Computed values

| formula | space group | case | expt. | theory | result |
|---|---|---|---|---|---|
| α-Sn | Fd-3m | +2% uniaxial strain along [111] | unstrained Sn (α (gray tin, diamond cubic), Fd-3m): a = 6.489 Å (298 K); unstrained Sn (α (gray), Fd-3m): density = 5.77 g/cm³ (293 K) | GGA-PBEsol | unit cell dimension a 6.563 Å; density 5.581 g/cm³; mean nearest-neighbour (NN) spacing 2.838 Å; min. Sn–1NN distance 2.838 Å; distance from tin to the furthest atom in its first coordination sphere 2.855 Å; average strain perpendicular to the loading direction -0.496 % |
| zinc blende beryllium telluride | - | - | a = 5.61 Å (sphalerite), density = 5.09 g/cm³ (zincblende, calculated (X-ray) density) | GGA-PBEsol | unit cell dimension a 5.610 Å; density 5.141 g/cm³; mean nearest-neighbour (NN) spacing 2.429 Å; mean bond length at the Te site for 4-fold coordination 2.429 Å |
| zinc blende ZnS | - | - | a = 5.41 Å (cubic, 300 K), density = 4.09 g/cm³ (α, cubic, 293 K) | GGA-PBEsol | unit cell dimension a 5.358 Å; density 4.207 g/cm³; mean nearest-neighbour (NN) spacing 2.320 Å; mean bond length at the Zn site for 4-fold coordination 2.320 Å |
| wurtzite germanium carbide | - | ε_biax = +1% in the (0001) plane | - | GGA-PBEsol | unit cell dimension a 3.261 Å; c 5.299 Å; density 5.761 g/cm³; mean nearest-neighbour (NN) spacing 1.993 Å; min. C–1NN distance 1.993 Å; distance from carbon to the furthest atom in its first coordination sphere 1.994 Å |
| NaAlSi | P4/nmm | - | a = 4.125, c = 7.368 Å (tetragonal anti-PbFCl type, single crystal, single-crystal X-ray diffraction) | GGA-PBEsol | unit cell dimension a 4.106 Å; c 7.301 Å; density 2.106 g/cm³; mean nearest-neighbour (NN) spacing 2.745 Å |
| AlB2-type niobium diboride | - | P = 8 GPa | NbB2 (AlB2 type, P6/mmm) at ambient pressure: a = 3.086, c = 3.318 Å; NbB2 (hexagonal, P6/mmm) at ambient pressure: density = 6.98 g/cm³ | GGA-PBEsol | unit cell dimension a 3.071 Å; c 3.257 Å; density 7.149 g/cm³; mean nearest-neighbour (NN) spacing 1.984 Å; min. Nb–1NN distance 2.407 Å; distance from niobium to the furthest atom in its first coordination sphere 2.407 Å |
| ZrTe (zirconium monotelluride) | P-6m2 | - | a = 3.763, c = 3.862 Å (diffraction) | r²SCAN | unit cell dimension a 3.806 Å; c 3.868 Å; density 7.487 g/cm³; mean nearest-neighbour (NN) spacing 2.927 Å; min. Te–1NN distance 2.927 Å; distance from tellurium to the furthest atom in its first coordination sphere 2.927 Å |
| α-quartz silica | P3_121 | P = 8 GPa | SiO2 (quartz, P3121) at ambient pressure: density = 2651 kg/m³, or 2.651 g/cm³ (single crystal, trigonal 32); SiO2 (α-quartz, P3221) at ambient pressure: a = 4.916, c = 5.405 Å | GGA-PBEsol | unit cell dimension a 4.654 Å; c 5.251 Å; density 3.038 g/cm³; mean nearest-neighbour (NN) spacing 1.613 Å; min. Si–1NN distance 1.613 Å; distance from silicon to the furthest atom in its first coordination sphere 1.622 Å |